First-principles data

Crystal & Space group & System & Method & Remark & Result & measured \\
\hline
RbCdIrBr4Cl2 & C2 & - & MACE-MPA-0+D3(BJ) (machine-learned potential) & - & cell volume per atom 32.4 Å^3/atom & - \\
orthorhombic CaHP & Pnma, No. 62 & - & r2SCAN+D4 & - & frequency of the lowest Γ-point optical mode (negative values denote imaginary frequencies) 108.3 cm⁻¹ & - \\
tetragonal Mg$_{3}$Ru$_{2}$Ag & P4/mmm, No. 123 & - & BEEF-vdW & - & net magnetization 0.26 μ_B/atom & - \\
AlAs & - & - & TM & - & cell volume per atom 22.6 Å^3/atom & volume = 22.67 Å³/atom (diffraction) \\
Mg4ZnCdO6 & C2/m & - & r2SCAN meta-GGA & - & E$_{f}$ -2.40 eV per atom & - \\
monoclinic YAl$_{2}$GaN$_{4}$ & Pm, No. 6 & - & r2SCAN0 & - & calculated smallest direct gap 4.924 eV & - \\
tetragonal ordered Cs$_{0.5}$K$_{1.5}$S & P-4m2, No. 115 & - & MACE-MPA-0 (machine-learned potential) & - & K$_{0}$ 17 GPa & - \\
tetragonal La$_{2}$BiO$_{2}$ & I4/mmm, No. 139 & - & DFT (PBEsol) & - & frequency of the lowest Γ-point optical mode (negative values denote imaginary frequencies) 61.60 cm⁻¹ & - \\
cubic Au$_{3}$VTe$_{4}$ & P-43m, No. 215 & - & SCAN & - & calculated smallest direct gap 0.826 eV & - \\
tetragonal Sr$_{2}$LaNbO$_{6}$ & I4/m, No. 87 & - & MS-B86bl & - & effective mass of electrons 0.89 m_0 & - \\
tetragonal Hf$_{2}$ZrCN$_{2}$ & I4/mmm, No. 139 & - & DFT-LDA & doubtful: it includes the strain energy of another functional's geometry & E$_{f}$ -1.81 eV per atom & - \\
MgVCl6 & R-3 & on the lattice of MgCrCl6 & r2SCAN meta-GGA & - & net magnetization 0.12 μ_B/atom & - \\
tetragonal Sc$_{2}$ZrIn & P4/mmm, No. 123 & - & HSE06 hybrid DFT & - & calculated band gap 0.00 eV & - \\
rhombohedral BaMg$_{2}$Cu & R3m, No. 160 & - & MACE-MPA-0 (machine-learned potential) & without LO-TO splitting & highest Γ-point phonon frequency 262 cm⁻¹ & - \\
orthorhombic Al$_{3}$As$_{2}$Sb & Cmc2$_{1}$, No. 36 & - & DFT-LDA & - & effective mass of electrons 0.18 m_0 & - \\
Sn6SSe4Te & P3m1 & - & DFT (PBEsol) & - & cell volume per atom 26.5 Å^3/atom & - \\
orthorhombic BaCaZnBi$_{2}$ & Cmc2$_{1}$, No. 36 & +1% biaxial strain parallel to (001) & r2SCAN meta-GGA & - & strain energy 1.783 meV/atom; direction-averaged in-plane stress σ$_{ip}$ (positive for tension) 0.852 GPa & - \\
monoclinic ordered Hg$_{0.5}$Cd$_{0.5}$Se$_{0.75}$Te$_{0.25}$ & Pm, No. 6 & -1.5% biaxial strain parallel to (100) & r2SCAN meta-GGA & - & a-axis lattice constant 7.327 Å; unit-cell parameter b 4.361 Å; c-axis lattice parameter 7.567 Å; crystallographic density D$_{x}$ 6.803 g/cc; average nearest-neighbor distance 2.669 Å; shortest Se–neighbor distance in the first coordination shell 2.627 Å & - \\
rhombohedral CdIn$_{4}$P$_{4}$Se & R3m, No. 160 & - & DFT (PBEsol) & - & K$_{0}$ 64 GPa & - \\
monoclinic GaIn$_{2}$BP$_{4}$ & Pm, No. 6 & - & PET-OMat-S+D3(BJ) (machine-learned potential) & - & cell volume per atom 19.9 Å^3/atom & - \\
monoclinic ScNbO$_{4}$ & C2/c, No. 15 & - & PET-OMat-S (machine-learned potential) & - & cell volume per atom 11.4 Å^3/atom & - \\
monoclinic KTlPbI$_{4}$ & Cm, No. 8 & - & r2SCAN meta-GGA & - & E$_{f}$ -1.15 eV per atom & - \\
hcp Ar & P63/mmc & - & r2SCAN+D3(BJ) & - & frequency of the lowest Γ-point optical mode (negative values denote imaginary frequencies) 33.15 cm⁻¹ & - \\
cubic Hf$_{2}$PdAg & Fm-3m, No. 225 & - & PBEsol+SOC & - & calculated band gap 0.00 eV & - \\
rutile-type RuO$_{2}$ & - & [110], [001] shear strain component = +3.6% & HSE06 hybrid DFT & - & D(E) averaged from about 0.2 eV below to about 0.2 eV above E$_{F}$ 0.194 states/eV per atom & - \\
monoclinic Ti$_{3}$TaAl$_{4}$ & C2, No. 5 & - & r2SCAN meta-GGA & doubtful: the average over energy may be far from the value at the Fermi level itself, and can even change the other way & D(E) averaged from about 0.2 eV below to about 0.2 eV above E$_{F}$ 0.696 states/eV per atom & - \\
tetragonal Ta$_{2}$Cu$_{3}$IrAl$_{2}$ & P4mm, No. 99 & - & DFT (PBEsol) & - & c$_{33}$ 232.2 GPa; c$_{44}$ 132.8 GPa; polycrystalline Poisson's ratio ν (Hill average) 0.291; longitudinal wave velocity of the polycrystalline aggregate 5.085 km s⁻¹; polycrystalline transverse sound velocity 2.762 km s⁻¹; Debye temperature from elastic constants 381.9 K & - \\
orthorhombic GeN & Pnnm, No. 58 & - & DFT (PBEsol) & doubtful & ε$_{s}$ 11.6 & - \\
tetragonal Ta$_{3}$ZrW$_{2}$ & P4/mmm, No. 123 & uniaxial strain ε = +1% along [001] & r2SCAN meta-GGA & - & frequency of the lowest Γ-point optical mode (negative values denote imaginary frequencies) 58.62 cm⁻¹ & - \\
cubic PbO & P2$_{1}$3, No. 198 & lattice parameters set to SnO values & DFT (PBEsol) & - & calculated smallest direct gap 2.000 eV & unstrained PbO (P4/nmm): smallest direct gap = 2.84 eV (300 K, optical absorption) \\
monoclinic BaAuSi$_{2}$P$_{3}$ & P2$_{1}$/m, No. 11 & - & optB88-vdW & - & cell volume per atom 23.9 Å^3/atom & - \\
tetragonal Mg$_{3}$Rh$_{2}$Cu & P4/mmm, No. 123 & - & DFT (PBEsol) & - & frequency of the lowest Γ-point optical mode (negative values denote imaginary frequencies) 105.1 cm⁻¹; phonon contribution to the basal-plane electrical resistivity at 300 K 7.927 μΩ cm; e-ph resistivity at 300 K (I ∥ c) 6.708 μΩ cm; λ$_{e}$-ph 0.187; electron mean free path at 300 K 18.40 nm & - \\